We ran r2SCAN on a (010)-oriented surface of InBiO4 (#65) (t_film = 10.6 Å) and found that its ionization energy is 7.67 eV.
When a (100)-oriented surface of YZrBi (#139) (t_film = 6.4 Å) is calculated with r2SCAN, the mean distance to the nearest neighbour is 3.094 Å, the distance between the film's outermost nuclei is 4.539 Å and the shortest distance between two atoms is 2.986 Å.
We ran HSE06 on the (100) surface of Tl2ZnSiTe4 (I-42m) (12.5 Å film) and found that its computed band gap is 1.20 eV.
When a two-dimensional crystal of TaMo3S4Se4 (#6) (1 monolayer) is calculated with SevenNet-0 (machine-learned potential) (remark: doubtful: it includes the strain energy of another functional's geometry), the formation energy is -0.84 eV/atom.
When ordered Zr3In0.25Al0.75 (#123) is calculated with r2SCAN, the density of states within about 0.4 eV of the Fermi level is 0.838 states/eV per atom.
We ran r2SCAN on a (11-20)-oriented surface of SrCu3 (#166) (t_film = 4.2 Å) and found that its surface energy is 1.01 J/m2.
When Tl substituting for In in MgAg2InF7 (Imma) (1 in 4) is calculated with r2SCAN+D3(BJ), the substitution energy is 3.31 eV.
We ran r2SCAN on MnIr3 (#194) (remark: not the ground state) and found that its density is 18.85 g/cm³, its mean distance to the nearest neighbour is 2.664 Å, its lattice constant a is 5.451 Å, its lattice constant c is 4.326 Å and its mean distance from Mn to its 12 nearest neighbours is 2.695 Å.
We ran r2SCAN on Zn replacing In in InGa2BAs4 (#160) (1 out of 4) and found that its density of states within about 0.4 eV of the Fermi level is 0.100 states/eV per atom.
When Re replacing Mg in akimotoite (MgSiO3) (1 out of 14) is calculated with PBEsol, the substitution energy is 8.40 eV.
We ran MACE-MPA-0 (machine-learned potential) on vanadium replacing Ta (site 2 of 3) in TiTa5Al2C4 (#164) (1 out of 20) and found that its substitution energy is 0.05 eV.
When bulk GaSb (zincblende, F-43m) is measured, the band gap is 0.81 eV (4 K). When a (10-11)-oriented surface of GaSb (#166) (t_film = 11.1 Å) is calculated with HSE12s, the computed band gap is 0.00 eV.
We ran PBEsol+SOC on the (100) surface of VPd2 (Immm) (4.0 Å film) and found that its net magnetic moment is 0.26 μB/atom.
When a (110)-oriented surface of SnSTe (#74) (t_film = 5.5 Å) is calculated with HSE06, the computed smallest direct gap is 0.960 eV.
We ran r2SCAN on a (010)-oriented surface of LiMnF4 (#14) (t_film = 11.6 Å) and found that its computed band gap is 1.39 eV.
We ran r2SCAN on Bi substituting for Zr in Ba2ZrTiO6 (P4mm) (1 in 4) and found that its lattice constant a is 5.789 Å, its lattice constant c is 4.239 Å, its mean distance from the doped site to its 6 nearest neighbours is 2.194 Å and its change in volume per atom is 1.834 %.
We ran r2SCAN+rVV10 on CuPt2NiAl4 (Pmmm) (remark: doubtful: it includes the strain energy of another functional's geometry) and found that its formation energy is -0.74 eV/atom.
When a two-dimensional crystal of SnZrBr6 (#12) (1 monolayer) is calculated with GW (G0W0@r2SCAN), the computed smallest direct gap is 3.983 eV.
We ran LDA on S replacing Se (6-fold site) in As8Se3 (#166) (1 out of 12) and found that its density of states within about 0.4 eV of the Fermi level is 0.120 states/eV per atom.
We ran mBEEF on NiSnSb2 (#156) (remark: doubtful: it includes the strain energy of another functional's geometry) and found that its formation energy is 0.08 eV/atom.
When a (0001)-oriented surface of Sm2O3 (#164) (t_film = 5.8 Å) is calculated with HISS, the largest spin moment on one atom is 4.869 μB.
When Hf replacing Sc (site 2 of 3) in Sc5Si6 (#10) (1 out of 20) is calculated with HISS, the density of states within about 0.4 eV of the Fermi level is 0.308 states/eV per atom.
We ran HSE06+D3(BJ) on a neutral native Te interstitial in ordered GaTe0.375Se0.125S0.5 (#1) (simulation box of 32 atoms) and found that its computed widest gap near the Fermi level is 1.060 eV and its computed gap between filled and empty levels is 1.060 eV.
When a (100)-oriented surface of CaRh2Al2 (#127) (t_film = 7.4 Å) is calculated with r2SCAN, the surface energy is 1.87 J/m2.